Simulation summary

We ran HSE06 on WRh₂Ni [Amm2] and found that its mean atomic volume is 13.2 Å^3/atom.

We ran PBEsol on WBO₄ [I4̄] and found that its mean atomic volume is 16.4 Å^3/atom.

We ran PBEsol on Pb2SeS [P4/nmm] (2 + 2 superlattice) and found that its mean atomic volume is 27.1 Å^3/atom.

We ran r²SCAN on V₅Cu [P4/mmm] and found that its mean atomic volume is 13.0 Å^3/atom.

When Pt₂Ag [P3̄m1] is calculated with rMS-RPBEl, the mean atomic volume is 15.5 Å^3/atom.

We ran MACE-MPA-0 (machine-learned potential) on Ti₂Ru₃Sb₂ [R3m] and found that its mean atomic volume is 16.8 Å^3/atom.

When YNi₂Ge₂ [P4/nmm] is calculated with r²SCAN, the mean atomic volume is 15.7 Å^3/atom.

We ran PBEsol on Ca₂Pd₄SnGeSi₂ [P4mm] (2/2 superlattice) and found that its mean atomic volume is 18.6 Å^3/atom.

When hcp Ag [P63/mmc] is calculated with PET-MAD-S 1.6 (machine-learned potential), the mean atomic volume is 17.5 Å^3/atom. In the lab, Ag (P63/mmc) shows a volume of 17.81 Å³/atom (diffraction).

When MgZnSe₂ [P4̄2₁m] (2/2 superlattice) is calculated with PBEsol, the mean atomic volume is 25.4 Å^3/atom.

When HgZnS₂ [Cm] is calculated with HSE06, the mean atomic volume is 22.8 Å^3/atom.

When Pd4AgAuSn2 [P4/mmm] (1 + 1 superlattice) is calculated with PBEsol, the mean atomic volume is 16.4 Å^3/atom.